Computed values

Within DFT (r2SCAN), Bi1 Sc4 Te3 [#194] is found to have a volume of 26.1 Å³ per atom.
TlGaTe2 [I4/mcm] was studied in r2SCAN+rVV10, where its volume equals 29.9 Å³ per atom. Experiment gives it a volume of 30.48 Å³/atom (diffraction).
Ag1 Al2 Cu1 Se4 [#82] was studied in DFT (r2SCAN), where its volume equals 23.0 Å³ per atom.
As2 Bi4 Cd3 [#2] was studied in r2SCAN+rVV10, where its volume equals 28.1 Å³ per atom.
Within DFT (r2SCAN), Pd8Ag [I4/mmm] is found to have a volume of 15.2 Å³ per atom.
Within r2SCAN+rVV10, In2 S1 Se2 [#109] is found to have a volume of 32.9 Å³ per atom.
Within DFT (r2SCAN), Nb5Si3N [P63/mcm] is found to have a volume of 14.5 Å³ per atom.
Pd1 Pr1 Sb1 [#194] was studied in DFT (r2SCAN), where its volume equals 24.9 Å³ per atom.